Computed values

Experimentally, unstrained MgTe (zincblende, F-43m) has a band gap of 3.4 eV (direct, low temperature). DSH gives MgTe (space group F-43m) (+1.6% biaxial strain in the (001) plane, other dimensions held) a calculated minimum direct band gap of 3.551 eV. r²SCAN+D3(BJ) predicts that ordered TlOCl0.5I0.5 (space group Pmm2) (ε_biax = +3.6% in the (001) plane, all other strains zero) (remark: doubtful: the gap is so narrow that the bands may be crossed or inverted) has a calculated minimum direct band gap of 0.281 eV. DD-r²SCANH gives Al2 In1 N3 (space group I-4m2) (uniaxially strained by +3% along [110]) a calculated minimum direct band gap of 3.322 eV. HSE06 gives Be1 S4 Zn3 (space group P-43m) a calculated minimum direct band gap of 4.036 eV and a mh* (harmonic average over directions) of 0.459 m₀. DD-PBE0 gives ordered CuIn0.5Al0.5Se2 (space group I-4) a calculated minimum direct band gap of 1.176 eV. HSE06 gives Li2 N2 Ti1 (space group P-3m1) a calculated minimum direct band gap of 2.595 eV. Experimentally, MgGeN2 (Pna21) has a band gap of 4.28 eV (film, optical transmittance). EV93 gives MgGeN2 (space group R-3m) (-3% biaxial strain in the (10-10) plane, other dimensions held) a calculated minimum direct band gap of 3.739 eV. HSE06 gives ordered Sn0.5Ge0.5O2 (space group I-4m2) (biaxial ε∥ = -1%, (001) plane) a calculated minimum direct band gap of 3.821 eV. LDA (VWN) gives Ge5HfN8 (space group R-3m) a calculated minimum direct band gap of 0.921 eV. BLYP predicts that Pt4 Sb4 Zr3 (space group I-42m) has a calculated minimum direct band gap of 1.480 eV. HSE06 predicts that LiNaMoS4 (space group I-4) has a calculated minimum direct band gap of 2.562 eV. In the lab, unstrained WO3 (P21/c) shows a smallest direct gap of 3.5 eV (direct optical gap, photoelectrochemical). PBEsol predicts that tungsten(VI) oxide (space group Pbcm) (uniaxially strained by +1.5% along [100]) has a calculated minimum direct band gap of 1.070 eV. CAM-B3LYP predicts that Ag2 Bi1 Br3 Cl3 Na1 (space group P1) has a calculated minimum direct band gap of 6.524 eV. WC gives ordered Sc0.25Ga0.25Al0.5N (space group P3m1) (uniaxially strained by -1% along [0001]) a calculated minimum direct band gap of 3.122 eV. HSE06 predicts that La1 Nb1 O6 Sr2 (space group C2/m) has a calculated minimum direct band gap of 4.951 eV. optPBE-vdW gives Ag1 Cl2 Cs1 (space group P4/nmm) a calculated minimum direct band gap of 2.572 eV. HSE06 gives ordered Mg0.5Cd0.5PtO3 (space group R3) a calculated minimum direct band gap of 2.431 eV. HSE06 predicts that Ca3 S1 Te2 (space group I4/mmm) (lattice fixed to that of Sr3STe2) has a calculated minimum direct band gap of 2.916 eV. mBJ gives B2 Se4 Sr1 (space group Cccm) a calculated minimum direct band gap of 2.518 eV. HSE06 gives ordered Sn0.75Ge0.25O2 (space group P-4m2) (biaxial ε∥ = -1%, (110) plane) a calculated minimum direct band gap of 3.525 eV. HSE06 gives Cd1 Ga1 P1 Se1 (space group R3m) a calculated minimum direct band gap of 1.523 eV. HSE06 gives Hg6 Mg1 Te7 (space group R3m) (uniaxially strained by +0.8% along [0001]) a calculated minimum direct band gap of 0.162 eV. HSEsol predicts that Rb2AuCl (space group Fm-3m) has a calculated minimum direct band gap of 4.067 eV, a Voigt–Reuss–Hill shear modulus of 8.50 GPa, a Young's modulus E in the Hill approximation of 21.77 GPa, a c11 of 34.70 GPa, a c12 of 7.39 GPa and a c44 of 6.13 GPa. HSE06+D3(BJ) gives CdI2-type hafnium disulfide (pressure: 1 GPa) a calculated minimum direct band gap of 2.603 eV.